Simulation summary

chromium(III) nitride (#139), B on the N site, 1 out of 16 by PBEsol -> DOS near EF (about ±0.4 eV) 0.665 states/eV per atom, spin polarization ratio near the Fermi energy 0.55 %, net μ_spin per cell 3.126 μB, maximum local spin moment 1.863 μB
diamond cubic elemental tin by LDA -> volume per atom 33.0 Å³ per atom; vs observed: volume = 34.19 Å³/atom (diffraction)
ScBiSb2Se3Te3 (#6) by PBE -> mean interatomic distance between bismuth and its 6 nearest neighbouring atoms 3.079 Å, mean interatomic distance between scandium and its 6 nearest neighbouring atoms 2.872 Å
RuIrCo3(110) (#107), 5.5 Å thick layer by r2SCAN -> DOS near EF (about ±0.2 eV) 1.031 states/eV per atom, spin polarization ratio near the Fermi energy -22.79 %, maximum local spin moment 1.991 μB
CdSnAsP (#24) by r2SCAN -> highest Γ-point phonon frequency of the simulation cell 323.7 cm^-1, enthalpy of mixing ΔH_mix from the I-42d end members CdSnAs2 and CdSnP2 4.275 meV per atom
antifluorite sodium monosulfide(110), 13.9 Å thick layer by PBE -> electron affinity (EA) 2.35 eV
B2 CoFe(110) (#221), 7.9 Å thick layer by PBEsol -> surface energy 2.66 J m⁻²
PtPdGeSi(100) (#31), 3.6 Å thick layer by PBEsol -> vacuum work function 4.79 eV